Calculated properties

Within v2-sregTM, orthorhombic Cr3CP (space group Cmcm) (in the ferromagnetic phase) is found to have a magnetic moment of 0.36 μB/atom.

Rb4NiMn2O6 (space group C2/m) was studied in PBE+U, where its max. atomic spin moment m_s equals 3.780 μB.

Within r2SCAN meta-GGA, LiLa2FeO6 (space group R-3) (-1% biaxial strain in the (11-20) plane) (remark: not the ground state; doubtful) is found to have a m_h* (harmonic average over directions) of 1.374 mₑ.

Within DFT (PBEsol), cubic Co2Np (space group Fd-3m) is found to have a volume of 12.7 Å^3/atom. When it is measured, the volume is 14.56 Å³/atom (diffraction).

Within DFT-LDA, tetragonal ZnCr (space group P4/nmm) (90° spiral magnetic order) is found to have a max. atomic spin moment m_s of 0.000 μB and a relative energy (ferromagnetic start = 0) of 0.000 meV per Cr atom.

Within vdW-DF-C09, tetragonal NiCo2Mo (space group P4/mmm) is found to have a lowest zone-center optical phonon frequency (negative if imaginary) of 143.5 cm-1.

Within HSE06 hybrid DFT, rhombohedral InPd4Mn2As (space group R-3m) (at the lattice parameters of Mn2Pd4InSb) is found to have a theoretical E_g of 0.00 eV.

tetragonal Al4NiCo2Ru (space group P4/mmm) was studied in HSE03, where its theoretical E_g equals 0.00 eV.

Within TASK, rhombohedral Lu2MgSiO6 (space group R-3) is found to have a theoretical E_g of 7.40 eV.

Sc2Ir3PdSi4 (space group P-4m2) was studied in SevenNet-0 (machine-learned potential) (remark: without LO-TO splitting), where its highest optical phonon frequency at Γ equals 429 cm-1.

ZrTiPt10P2 (space group I4/mmm) was studied in PET-MAD-S 1.6 (machine-learned potential), where its ΔH_f equals -0.77 eV atom⁻¹.

CoGa2 (space group Fddd) was studied in MACE-MPA-0 (machine-learned potential), where its bulk modulus K equals 108 GPa.

Within LAK, tetragonal Ge9Si (space group I-4) (remark: doubtful: it includes the strain energy of another functional's geometry) is found to have a ΔH_f of 0.02 eV atom⁻¹.

Within r2SCAN meta-GGA, KCd2Mg2As3 (space group R-3m) (remark: doubtful: the gap is so narrow that the bands may be inverted) is found to have a m_e* of 0.04 mₑ.

monoclinic Ni2PdCoSi4 (space group Pm) was studied in HSE06 hybrid DFT, where its theoretical E_g equals 0.00 eV.

Within MACE-MPA-0 (machine-learned potential), NpSe2 (space group P4/nmm) is found to have a volume of 23.2 Å^3/atom.

orthorhombic AlPt2Ca2 (space group Immm) was studied in HSE06 hybrid DFT, where its mean density of states in a window of roughly ±0.2 eV centred on E_F equals 0.296 states/eV per atom.

cubic NbAlMg2O6 (space group Fm-3m) was studied in BEEF-vdW (remark: doubtful), where its m_h* (harmonic average over directions) equals 1.486 mₑ.

BaSr3Zr4O12 (space group P-42m) (+1% biaxial strain in the (001) plane) was studied in r2SCAN meta-GGA, where its ε_⊥ (normal to the (001) plane) equals -0.533 %.

Within r2SCAN meta-GGA, trigonal CdSr2H6 (space group P-3m1) is found to have a volume of 12.6 Å^3/atom.

tetragonal Cu2GeAs2 (space group I-42d) was studied in HSE06 hybrid DFT (remark: doubtful: it includes the strain energy of another functional's geometry), where its ΔH_f equals 0.00 eV atom⁻¹.

Within BEEF-vdW, tetragonal KHBr2 (space group I4/mcm) (sheared by +4.5% between the [001] and [100] axes) is found to have a m_h* (harmonic average over directions) of 1.274 mₑ, a strain energy per atom of 0.864 meV atom⁻¹ and a shear stress component of 0.204 GPa.

fluorite-type americium dioxide (+0.75% biaxial strain parallel to (001)) was studied in HSE06 hybrid DFT, where its magnetic moment equals 1.67 μB/atom.

Within r2SCAN meta-GGA, cubic SnSr3S (space group Pm-3m) is found to have a bulk modulus K of 35 GPa.

Within rVV10, monoclinic C12Cl8N4Se2 (space group C2/m) is found to have a volume of 17.2 Å^3/atom.

Within MACE-MPA-0 (machine-learned potential), Pd3Si (space group Pm-3m) (on the lattice of Ni3Si) is found to have a bulk modulus K of 801 GPa.

Within DFT (PBEsol), tetragonal Fe2RuTi (space group P4/mmm) (remark: not the ground state) is found to have a ΔH_f of -0.14 eV atom⁻¹.

Within DFT (PBEsol), B2 IrAl (space group Pm-3m) (+0.75% uniaxial strain along [001]) is found to have a strain energy per atom of 0.670 meV atom⁻¹ and a uniaxial stress (tension positive) of 1.604 GPa.

Within HSE06 hybrid DFT, hexagonal SrNaSb (space group P63/mmc) (+0.5% [1-100] uniaxial strain) is found to have a theoretical lowest direct band-gap energy E_dir of 0.262 eV, a strain energy per atom of 0.016 meV atom⁻¹ and a uniaxial stress (tension positive) of 0.057 GPa.

Ir2NbVO8 (space group Pmmm) was studied in PET-OMat-S (machine-learned potential), where its bulk modulus K equals 227 GPa.

PbS (space group Amm2) (+1% biaxial strain in the (001) plane) was studied in sX-LDA, where its theoretical E_g equals 0.38 eV. Measurements on unstrained PbS (galena, Fm-3m) find a band gap of 0.4 eV.

Within PET-OMat-S (machine-learned potential), hexagonal zirconium dialuminide (space group P6222) is found to have a lowest zone-center optical phonon frequency (negative if imaginary) of -72.86 cm-1.